DFT results

Q: What does PBEsol give for ZrSiC2 (space group P6_3mc)?
A: The volume per atom is 13 A^3/atom.

In experiments on BaTiO3 (P4mm), the volume is 12.81 Å³/atom (298 K, diffraction).
Task: estimate the MACE-MPA-0+D3(BJ) (machine-learned potential) result for tetragonal BaTiO3.
Answer: volume per atom 13 A^3/atom

Q: What does PBE give for YGaN2 (space group R-3m)?
A: The hole effective mass (harmonic mean over directions) is 0.688 m_0.

Experimentally, InN (P63mc) has a volume of 15.39 Å³/atom (diffraction).
Task: estimate the r2SCAN result for wurtzite InN.
Answer: volume per atom 16 A^3/atom

In experiments on MnAu2 (I4/mmm), the saturation moment per atom is 1.16 μB (in a saturating field, field-induced ferromagnetic state, above 20 kOe).
Q: What does PBEsol give for MnAu2 (space group I4/mmm)?
A: The magnetization M is 1.3 μB/atom.

Q: What does PBEsol give for Cu2PdH2 (space group I4/mmm)?
A: The ρ_0λ along c is 17.37 10⁻¹⁶ Ω m².

Q: What does r2SCAN give for B2 TiAu?
A: The ΔH_f is -0.4 eV atom⁻¹.

Task: estimate the LDA result for 2H-PbI2 (-2.25% biaxial strain in the (0001) plane, other dimensions held).
Answer: strain energy per atom 5.470 meV atom⁻¹ and mean in-plane stress σ_∥ (positive = tensile) -1.046 GPa

Task: estimate the PBEsol result for MgIn2HfO6 (space group P-3m1) (remark: doubtful).
Answer: hole effective mass (harmonic mean over directions) 1.508 m_0

Task: estimate the PBEsol result for FeNiTe2 (space group P-3m1) (-4.5% biaxial strain in the (10-10) plane).
Answer: c 4.978 Å, ρ 9.442 g/cm^3, mean nearest-neighbor separation 2.506 Å, shortest bond length from Ni to its first coordination sphere 2.489 Å, largest Ni–ligand distance in the first coordination shell 2.653 Å and (10-10) out-of-plane strain 4.309 %

Task: estimate the LDA result for HfTaSi4 (space group F222).
Answer: electronic DOS in a window of about ±0.2 eV centered on the Fermi energy 0.235 states/eV per atom

Q: What does revPBE give for Si2CO6 (space group C222) (remark: doubtful: it includes the strain energy of another functional's geometry)?
A: The ΔH_f is -1.8 eV atom⁻¹.